Q: What does DFT-PBE give for 4H-SiC [P63mc, hexagonal] (started as P63mc (form 2))?
A: The energy difference ΔE with respect to the P3m1 phase is -0.32 meV/atom.

Task: estimate the DFT-PBEsol result for NiCdIn8 [C222].
Answer: volume 23.8 A^3/atom

Q: What does SevenNet-l3i5 (machine-learned potential) give for Al2Pt9Ge [P-3m1, trigonal]?
A: The single-crystal elastic constant C44 is 53.87 GPa, the Hill-averaged Poisson ratio is 0.368, the longitudinal sound velocity vl (polycrystalline) is 4.169 km/s, the shear sound speed (polycrystalline) is 1.906 km/s and the θD from the mean sound velocity is 257.9 K.

Task: estimate the HSE03 result for a 2D sheet of MoSe2 (+1.2% uniaxial strain in its plane, at right angles to a shortest lattice vector).
Answer: electron affinity (EA) 3.79 eV

Task: estimate the optB88-vdW result for PbRbI2Br [Pmmm, orthorhombic] (at 1.5 GPa).
Answer: hole effective mass (harmonic mean over directions) 0.357 mₑ

Task: estimate the DFT-PBE result for ZrGeSi2O8 [Pm].
Answer: mean distance d_avg of the 6 nearest atoms from the Zr site 2.073 Å

Task: estimate the DFT-PBEsol result for Ni2MnPt3Fe2 [Pmm2, orthorhombic] (remark: not the ground state).
Answer: volume 12.8 A^3/atom

Q: What does DFT-r2SCAN give for Ga2Al2SbAs3 [Cm]?
A: The hole effective mass (harmonic mean over directions) is 0.144 mₑ.

Q: What does DFT-PBE give for Li2SrTa2O7 [I4/mmm] (+2.4% biaxial strain in the (001) plane, other dimensions held)?
A: The strain-induced change in total energy is 17.26 meV/atom and the mean in-plane normal stress in the tension-positive convention is 8.908 GPa.

Task: estimate the PET-OMat-S (machine-learned potential) result for SnGeS2 [Pmc21, orthorhombic] (remark: doubtful: it includes the strain energy of another functional's geometry).
Answer: total-energy difference E − E(ordered Pmn21) -4.767 meV/atom

Task: estimate the MACE-MPA-0 (machine-learned potential) result for AlAgAu2Li4 [R-3m, rhombohedral].
Answer: softest optical mode frequency at q = 0 (negative if unstable) 52.84 cm⁻¹

Q: What does PET-MAD-S 1.6 (machine-learned potential) give for Hf2N2S [P63/mmc, hexagonal]?
A: The VRH shear modulus G is 61.95 GPa, the Young's modulus (Voigt–Reuss–Hill average) is 165.6 GPa, the single-crystal elastic constant C11 is 270.7 GPa, the single-crystal elastic constant C12 is 168.7 GPa, the single-crystal elastic constant C13 is 93.35 GPa and the single-crystal elastic constant C33 is 275.8 GPa.

Task: estimate the DFT (LDA) result for marcasite-type OsAs2 (+1% biaxial strain in the (010) plane) (remark: without LO-TO splitting).
Answer: highest phonon wavenumber at q = 0 (without LO–TO splitting) 319 cm⁻¹

Q: What does TPSS give for Nb3Ti2C2N3 [R3m, rhombohedral] (at 6 GPa)?
A: The density of states within about 0.2 eV of the Fermi energy is 0.371 states/eV per atom.

Task: estimate the DFT-PBEsol result for SnInAg2 [P4/mmm, tetragonal] (+3% biaxial strain in the (001) plane).
Answer: volume 20.8 A^3/atom

Q: What does DFT-r2SCAN give for Sr2AsH [P4/mmm] (-3% biaxial strain in the (001) plane) (remark: doubtful)?
A: The density of states within about 0.2 eV of the Fermi energy is 0.016 states/eV per atom.

Q: What does HSE06@PBE give for Bi2O3 [Fdd2, orthorhombic]?
A: The calculated direct band gap is 3.409 eV.
In experiments on Bi2O3 (β, tetragonal, P-421c), the band gap is 2.58 eV.

Q: What does DFT-PBEsol give for InAl3AsP3 [Cm]?
A: The ΔHf is -0.44 eV atom⁻¹.

Task: estimate the DFT-PBEsol result for α-Ti3C2Al.
Answer: volume 12.4 A^3/atom

Q: What does MACE-MPA-0 (machine-learned potential) give for GeTiO4 [P321, trigonal]?
A: The ΔHf is -2.47 eV atom⁻¹.

Q: What does DFT (LDA) give for C [R-3m, rhombohedral] (+1.6% biaxial strain in the (0001) plane)?
A: The softest optical mode frequency at q = 0 (negative if unstable) is 32.38 cm⁻¹.

Task: estimate the LAK result for ZnMgAsCl [P3m1, trigonal] (remark: doubtful: the cell's symmetry or starting geometry may have kept it from a lower structure).
Answer: volume 26.9 A^3/atom

Task: estimate the HSEsol result for Ti2ZrHfO8 [Pmmm, orthorhombic] (+2% biaxial strain in the (001) plane).
Answer: calculated direct band gap 3.267 eV

Q: What does PET-OMAD-S (machine-learned potential) give for Sc5YN6 [P2/m, monoclinic]?
A: The volume is 11.7 A^3/atom.

Q: What does DFT-r2SCAN give for Mo3HfN4 [P-3m1, trigonal] (-3% biaxial strain in the (0001) plane)?
A: The calculated band gap is 0.00 eV.

Q: What does PET-OMat-S (machine-learned potential) give for Ga3CuCo [P3m1, trigonal]?
A: The softest optical mode frequency at q = 0 (negative if unstable) is 117.1 cm⁻¹.

Task: estimate the PET-OMat-S (machine-learned potential) result for Zr2Nb3C2N3 [R3m] (at 6 GPa).
Answer: volume 11.4 A^3/atom

Q: What does PBE+SOC give for SnGeSe2 [R-3m, rhombohedral] (remark: doubtful: it includes the strain energy of another functional's geometry)?
A: The ΔHf is -0.32 eV atom⁻¹.

Task: estimate the DFT-PBE result for PbSi3Ge4 [Pmm2].
Answer: calculated band gap 0.00 eV

Q: What does PET-MAD-S 1.6+D3(BJ) (machine-learned potential) give for WRb2O4 [C2/m, monoclinic] (+0.75% biaxial strain in the (001) plane)?
A: The volume is 20.1 A^3/atom.
In experiments on unstrained WRb2O4 (C2/m), the volume is 20.38 Å³/atom (diffraction).

Task: estimate the DFT-PBEsol result for Cd2SeTe [C2, monoclinic].
Answer: calculated band gap 0.44 eV

Task: estimate the PBE+D3(BJ) result for Cu2O [Pn-3m] (+1.5% shear strain between [001] and [110]).
Answer: average electron effective mass 0.95 mₑ
In experiments on unstrained Cu2O (cuprite, Pn-3m), the electron mass is 1 m_e (single crystal, 1.2 K, magneto-absorption up to 32 T with exciton level fit).